When Ti2MoWGe4Si4 (space group C222) is calculated with DFT-HSE06, the cell volume per atom is 14.5 Å³ per atom.
We ran DFT-r2SCAN on hexagonal GePd2 (space group No. 189) (-3% equibiaxial strain in (0001)) and found that its cell volume per atom is 14.9 Å³ per atom.
We ran DFT-r2SCAN on orthorhombic Cl4HgNa2 (space group No. 65) and found that its cell volume per atom is 25.3 Å³ per atom.
We ran DFT-PBEsol on rhombohedral AlN4Sc2Y (space group No. 166) (+1.6% equibiaxial strain in (10-10)) and found that its cell volume per atom is 11.5 Å³ per atom.
When cubic Cu5Sc (space group No. 216) is calculated with DFT (LDA), the cell volume per atom is 12.4 Å³ per atom.
We ran DFT-HSE06 on orthorhombic ordered Rh2Ga0.5Al0.5Sn (space group No. 47) and found that its cell volume per atom is 15.1 Å³ per atom.
We ran r²SCAN+rVV10+SOC on trigonal PbSiTe3 (space group No. 162) and found that its cell volume per atom is 32.3 Å³ per atom.
We ran PBEsol+D3(BJ) on Na2ZnO2 (space group I4/mmm) and found that its cell volume per atom is 13.5 Å³ per atom.
We ran DFT-HSE06 on hexagonal C2STi4Zn (space group No. 187) and found that its cell volume per atom is 13.0 Å³ per atom.
Experimentally, unstrained Cu (Fm-3m) has a volume of 11.60 Å³/atom (diffraction). We ran DFT-r2SCAN on cubic Cu (space group No. 225) (+2% uniaxial strain parallel to [001]) and found that its cell volume per atom is 11.5 Å³ per atom.
We ran DFT-PBEsol on AuCuIn4 (space group P4/mmm) and found that its cell volume per atom is 21.8 Å³ per atom.
When orthorhombic AgAl3Sc4 (space group No. 47) is calculated with DFT-PBEsol, the cell volume per atom is 19.0 Å³ per atom.
When monoclinic ordered K0.5Na0.5H2N (space group No. 6) is calculated with SCAN+rVV10 (remark: doubtful: the cell isn't fully relaxed), the cell volume per atom is 11.6 Å³ per atom.
We ran SevenNet-0 (machine-learned potential) on trigonal O8P2SrZr (space group No. 164) and found that its cell volume per atom is 14.7 Å³ per atom.
We ran DFT-PBEsol on cubic Al8AuPt3 (space group No. 221) and found that its cell volume per atom is 17.3 Å³ per atom.
When Mg2CdZnO4 (space group R-3m) (at 5 GPa) is calculated with DFT-r2SCAN, the cell volume per atom is 10.1 Å³ per atom.
We ran DFT-PBEsol on monoclinic MoSi4Ti2Zr (space group No. 6) and found that its cell volume per atom is 15.0 Å³ per atom.
We ran PET-OMat-S (machine-learned potential) on rhombohedral ClLi4N (space group No. 166) and found that its cell volume per atom is 12.7 Å³ per atom.
When Sr3VAsO8 (space group R3m) is calculated with PET-MAD-S 1.6 (machine-learned potential), the cell volume per atom is 14.0 Å³ per atom.
When Ti2Ru3Al (space group P4/mmm) is calculated with SevenNet-l3i5 (machine-learned potential), the cell volume per atom is 14.3 Å³ per atom.
When rhombohedral ordered SnS0.6Se0.4 (space group No. 166) is calculated with DFT-r2SCAN, the cell volume per atom is 25.6 Å³ per atom.
We ran AM05 on tetragonal CdCl2F2Rb2 (space group No. 139) (under 4.5 GPa pressure) and found that its cell volume per atom is 21.4 Å³ per atom.
When cubic LiOsPbTa (space group No. 216) is calculated with DFT-r2SCAN, the cell volume per atom is 16.4 Å³ per atom.
When orthorhombic Ni5Ta (space group No. 65) (-2.25% equibiaxial strain in (001)) is calculated with DFT-HSE06, the cell volume per atom is 11.2 Å³ per atom.
We ran DFT-PBEsol on trigonal GaInY (space group No. 156) and found that its cell volume per atom is 22.1 Å³ per atom.
When O2W (P21/c) is measured, the volume is 11.09 Å³/atom (diffraction). When cubic O2W (space group No. 225) is calculated with DFT-r2SCAN, the cell volume per atom is 9.8 Å³ per atom.
Measurements on Al2BaO8Si2 (P21/c) find a volume of 14.31 Å³/atom (diffraction). We ran PET-OMAD-S (machine-learned potential) on trigonal Al2BaO8Si2 (space group No. 147) and found that its cell volume per atom is 14.7 Å³ per atom.
We ran PET-OMat-S+D3(BJ) (machine-learned potential) on trigonal ordered Al0.5Ga0.5N (space group No. 156) (m/n superlattice, m = 2, n = 2) and found that its cell volume per atom is 11.0 Å³ per atom.
Experimentally, HfZn2 (Fd-3m) has a volume of 16.34 Å³/atom (diffraction). We ran optB86b-vdW on HfZn2 (space group P-3m1) and found that its cell volume per atom is 16.5 Å³ per atom.
We ran MACE-MPA-0 (machine-learned potential) on Mn2Co3Al (space group Cmmm) (+0.75% biaxial strain in the (100) plane) and found that its cell volume per atom is 11.9 Å³ per atom.
When InGa5PSb5 (space group Pmm2) is calculated with DFT (LDA), the cell volume per atom is 27.3 Å³ per atom.
Experiment gives Te (P3121) at ambient pressure a volume of 33.99 Å³/atom (diffraction). We ran DFT-r2SCAN on Te (space group R-3) (at 1.5 GPa) and found that its cell volume per atom is 33.8 Å³ per atom.